First-principles data

K5Cl3Br2 [R-3m] (+2.4% shear strain between [0001] and [11-20]) was studied in GGA-PBEsol, where its hole conductivity effective mass (directional harmonic mean) equals 2.232 mₑ, its E_strained − E_unstrained equals 0.789 meV per atom and its shearing stress equals 0.328 GPa.
cesium manganese chloride [R3m] was studied in GGA-PBEsol, where its net magnetic moment μ equals 0.33 μB per atom.
Within vdW-DF-cx, IrRh [P4/mmm] (-1.5% biaxial strain in the (001) plane) is found to have a softest optical mode frequency at q = 0 (negative if unstable) of 171.7 cm⁻¹.
Within DFT-LDA, GaAlAsSb [P3m1] is found to have an atomic volume of 25.0 Å³ per atom.
Within GGA-PBE, a 2D form of nickel phosphorus trisulfide (remark: not the ground state) is found to have a net magnetic moment μ of 0.39 μB per atom.
InAlNSb [P3m1] was studied in GGA-PBE, where its enthalpy of formation equals 0.03 eV atom⁻¹.
Within r²SCAN, B20 CoGe [P213] is found to have a near-Fermi-level density of states (DOS, window half-width ≈ 0.2 eV) of 0.428 states/eV per atom, a spin polarization near the Fermi level of -13.34 % and a largest single-site spin moment (m_max) of 1.033 μB.
Within PET-MAD-S 1.6 (machine-learned potential), niobium nitride [Fm-3m] is found to have a polycrystalline shear modulus in the Voigt-Reuss-Hill approximation of 74.43 GPa, an aggregate Young's modulus Y (VRH) of 203.2 GPa, a relative energy vs. the P63/mmc polymorph of 205.7 meV per atom, a polycrystalline Poisson's ratio ν (Hill average) of 0.365, an aggregate compressional wave velocity VP of 6.527 km/s and a polycrystalline shear wave velocity of 3.008 km/s. Experimentally, it has a shear modulus of 165 GPa (Voigt average of elastic constants measured by neutron scattering), a Young's modulus of 400 GPa (sound velocity) and a Poisson's ratio of 0.26 (sound velocity). Experimentally, NbN (hexagonal epsilon-NbN, P63/mmc) has a longitudinal speed of sound of 8.77 km/s (ceramic, 300 K, ultrasonic interferometry) and a transverse speed of sound of 4.91 km/s (ceramic, 300 K, ultrasonic interferometry).